First-principles data

DFT (r2SCAN) run on Ca3NbO6 (R-3) finished: magnetisation = 0.081 T, spin polarisation at Fermi level = -100 %
DFT (r2SCAN) run on CeAsSe (Pnma) finished: magnetisation = 0.15 T, spin polarisation at Fermi level = 85 %
DFT (r2SCAN) run on CoNi5Pd12 (Cmmm) finished: magnetisation = 0.52 T, spin polarisation at Fermi level = -72 %
r²SCAN+rVV10 run on K2CeYSe4 (P2/m) finished: magnetisation = 0.049 T
DFT (r2SCAN) run on EuZnGe (P63/mmc) finished: magnetisation = 1.20 T, spin polarisation at Fermi level = 94 % [expt.: saturation moment per atom = 2.333 μB (hexagonal ZrBeSi-type, single crystal, in a saturating field, 1.8 K, SQUID magnetometry)]
DFT (r2SCAN) run on Ba3AgGa (C2/m) finished: magnetisation = 0.015 T, spin polarisation at Fermi level = 5 %
r²SCAN+rVV10 run on La6PtP2Se3 (C2/m) finished: magnetisation = 0.018 T, spin polarisation at Fermi level = -1 %
DFT (r2SCAN) run on NiPt5Cu6 (Immm) finished: magnetisation = 0.084 T, spin polarisation at Fermi level = -35 %
DFT (r2SCAN) run on Cs2EuF5 (C2/m) finished: magnetisation = 0.40 T
DFT (r2SCAN) run on Co5Ir4 (I4/mmm) finished: magnetisation = 1.22 T, spin polarisation at Fermi level = -19 %
DFT (r2SCAN) run on Hf3Co2 (C2/m) finished: magnetisation = 0.039 T, spin polarisation at Fermi level = 0.0 %
DFT (r2SCAN) run on Ba2HfVS6 (Fm-3m) finished: magnetisation = 0.051 T, spin polarisation at Fermi level = 87 %
DFT (r2SCAN) run on Ba8Rh3RuO16 (I4/mmm) finished: magnetisation = 0.13 T, spin polarisation at Fermi level = -34 %
r²SCAN+rVV10 run on Tl2U2SnTe6 (C2/m) finished: magnetisation = 0.11 T, spin polarisation at Fermi level = 100 %
DFT (r2SCAN) run on Ba6RhPd2Au (R3) finished: magnetisation = 0.011 T, spin polarisation at Fermi level = -35 %
r²SCAN+U+rVV10 run on K3Cr2Cl7 (I4/mmm) finished: magnetisation = 0.31 T, spin polarisation at Fermi level = 100 %
r²SCAN+rVV10 run on K2Pu3S6 (C2/m) finished: magnetisation = 0.52 T, spin polarisation at Fermi level = 100 %
r²SCAN+rVV10 run on AgMg2GeSe4 (I-42m) finished: magnetisation = 0.040 T, spin polarisation at Fermi level = 6 %
DFT (r2SCAN) run on ScCo4In (F-43m) finished: magnetisation = 0.90 T, spin polarisation at Fermi level = -60 %
DFT (r2SCAN) run on CoAlAm3S7 (P63) finished: magnetisation = 0.86 T, spin polarisation at Fermi level = 100 %
DFT (r2SCAN) run on Ti5Fe4Al (P4/mmm) finished: magnetisation = 0.15 T, spin polarisation at Fermi level = 3 %
DFT (r2SCAN) run on Ni4PdPt (F-43m) finished: magnetisation = 0.53 T, spin polarisation at Fermi level = -83 %
DFT (r2SCAN) run on NiRh2 (Cmcm) finished: magnetisation = 0.67 T, spin polarisation at Fermi level = 8 %
r²SCAN+U run on KNpF6 (P-31c) finished: magnetisation = 0.15 T
DFT (r2SCAN) run on Fe4Ni7Cu (P-1) finished: magnetisation = 1.45 T, spin polarisation at Fermi level = -60 %
DFT (r2SCAN) run on Ti7Ni6 (R-3m) finished: magnetisation = 0.20 T, spin polarisation at Fermi level = 18 %
DFT (r2SCAN) run on Cs5UO6 (C2/m) finished: magnetisation = 0.040 T, spin polarisation at Fermi level = -99 %
DFT (r2SCAN) run on Ba3Ga2Al2 (Immm) finished: magnetisation = 0.011 T, spin polarisation at Fermi level = 6 %
r²SCAN+rVV10 run on CsBeTiTe3 (P21/m) finished: magnetisation = 0.061 T, spin polarisation at Fermi level = 100 %
r²SCAN+U run on V2OF5 (P1) finished: magnetisation = 0.35 T
DFT (r2SCAN) run on Th3VN6 (Cmc21) finished: magnetisation = 0.074 T, spin polarisation at Fermi level = -83 %
r²SCAN+U+rVV10 run on K2VBr4 (Cmmm) finished: magnetisation = 0.14 T